Computed values

1. TaMo3 (Fm-3m): rMS-RPBEl mean density of states in a window of roughly ±0.2 eV centred on EF 0.489 states/eV per atom, mean Fermi velocity ⟨vF⟩ 7.023 10⁵ m/s
2. Ni4PtAl5 (No. 123): DFT-PBEsol mean density of states in a window of roughly ±0.2 eV centred on EF 0.403 states/eV per atom, VRH shear modulus G 63.96 GPa, Young's modulus (Voigt–Reuss–Hill average) 171.4 GPa, single-crystal elastic constant C11 208.9 GPa, single-crystal elastic constant C12 158.4 GPa, single-crystal elastic constant C13 163.4 GPa; vs observed: Ni4PtAl5 (alloy, Pm-3m): Young's modulus 184 GPa (scanning acoustic microscopy and depth-sensing indentation)
3. Ir2Si (No. 139), with the lattice vectors of Pt2Si: DFT (LDA) mean density of states in a window of roughly ±0.2 eV centred on EF 0.855 states/eV per atom, mean Fermi velocity ⟨vF⟩ 6.342 10⁵ m/s
4. Si2CGe (P63mc), -2.25% biaxial strain in the (0001) plane, other dimensions held: r2SCAN+D3(BJ) mean density of states in a window of roughly ±0.2 eV centred on EF 0.182 states/eV per atom, ΔE vs. the undeformed cell 12.74 meV per atom, average of the two in-plane principal stresses (tension taken as positive) -6.459 GPa
5. Y3PtZn2 (No. 123): DFT-r2SCAN mean density of states in a window of roughly ±0.2 eV centred on EF 0.578 states/eV per atom, direction-averaged ωp 4.083 eV, ωp (basal plane) 4.389 eV, c-axis Drude plasma frequency 3.389 eV, ρ0λ averaged over transport directions 14.63 10⁻¹⁶ Ω m², ab-plane ρ × λ 12.99 10⁻¹⁶ Ω m²
6. Sr2Ni3P4 (No. 115): DFT (LDA) mean density of states in a window of roughly ±0.2 eV centred on EF 0.470 states/eV per atom
7. ZrTiSe4 (P2/m): rVV10 mean density of states in a window of roughly ±0.2 eV centred on EF 0.211 states/eV per atom
8. LaRhPb3 (I4mm): DFT (LDA) mean density of states in a window of roughly ±0.2 eV centred on EF 0.381 states/eV per atom
9. AgCu5 (No. 123), +1.5% [110] uniaxial strain, lateral dimensions fixed: r2SCAN+SOC mean density of states in a window of roughly ±0.2 eV centred on EF 0.292 states/eV per atom, ΔE vs. the undeformed cell 1.841 meV per atom, uniaxial stress σ (positive in tension) 2.900 GPa
10. NbMoCu6 (No. 123): DFT-r2SCAN mean density of states in a window of roughly ±0.2 eV centred on EF 0.395 states/eV per atom
11. RuPt (No. 164), with the lattice vectors of RuNi: DFT (LDA) mean density of states in a window of roughly ±0.2 eV centred on EF 1.029 states/eV per atom, mean Fermi velocity ⟨vF⟩ 4.334 10⁵ m/s
12. NiAu2Zn3 (P4/mmm): optPBE-vdW mean density of states in a window of roughly ±0.2 eV centred on EF 0.351 states/eV per atom